DFT results

Calculations on B5 C1 La1(110) surface (space group P4mm) (d_slab = 14.7 Å) with optB88-vdW yield a workfunction of 4.71 eV.
With HSE03, we obtain for a neutral Mo vacancy in WMoSe4 (space group P-6m2) (under -1.2% of biaxial strain in the (0001) plane, 24-atom cell) a calculated width of the largest electronic gap close to EF of 0.440 eV and a calculated energy gap between occupied and unoccupied states of 0.092 eV. Experimentally, Mo0.5W0.5Se2 (monolayer, P63/mmc) has an optical gap of 1.57 eV (monolayer, 300 K, photoluminescence).
With GGA-PBE, we obtain for the neutral tin vacancy (site 1 of 3) in ordered Sn0.3125Ge0.6875 (space group Pmm2) (supercell of 32 atoms) an electronic DOS in a window of about ±0.4 eV centered on the Fermi energy of 0.224 states/eV per atom.
With GGA-PBE, we obtain for a neutral Hf interstitial in HfMoC (space group Pnma) (24-atom cell) an electronic DOS in a window of about ±0.4 eV centered on the Fermi energy of 0.481 states/eV per atom.
Calculations on Mo1 Ti1(010) surface (space group Cmmm) (d_slab = 16.4 Å) with GGA-PBE yield an electronic DOS in a window of about ±0.2 eV centered on the Fermi energy of 1.198 states/eV per atom.
With GGA-PBE, we obtain for platinum at the ruthenium position in Ru1 Si1 (space group P4/mmm) (-0.8% biaxial strain in the (001) plane, 1/16 doping) (remark: doubtful) an electronic DOS in a window of about ±0.4 eV centered on the Fermi energy of 0.264 states/eV per atom.
Calculations on Co2 Ir1 Rh1 (space group Pmm2) with GGA-PBE yield an electronic DOS in a window of about ±0.4 eV centered on the Fermi energy of 1.405 states/eV per atom, a spin polarization P close to the Fermi level of 2.73 %, a maximum site-projected spin moment of 1.523 μ_B and an alloy formation enthalpy from the Pmm2 parent compounds Co3Ir and Rh3Ir of 12.64 meV per atom.
Calculations on ordered CdTe0.75Se0.25 (space group P-43m) with bond-order (force field) yield an alloy formation enthalpy from the F-43m parent compounds CdTe and CdSe of 9.449 meV per atom.
Calculations on WC-type niobium nitride(11-20) surface (d_slab = 8.9 Å) with RPBE yield an electronic DOS in a window of about ±0.2 eV centered on the Fermi energy of 0.551 states/eV per atom.
With LDA, we obtain for the (001) surface of Cu2Ni3Sn2 (space group C2/m) (9.7 Å film) a workfunction of 4.29 eV.
With GGA-PBEsol, we obtain for a neutral Ti vacancy in TiTaSi2 (space group P-6m2) (36-atom cell, from the pure elements) a defect formation enthalpy ΔHf of 3.10 eV.
Calculations on a neutral tungsten-on-germanium antisite in Ge1 Mo1 Si3 W1 (space group P4mm) (24-atom supercell, referenced to the pure elements) with PET-OMat-S (machine-learned potential) yield a defect formation enthalpy ΔHf of 1.85 eV.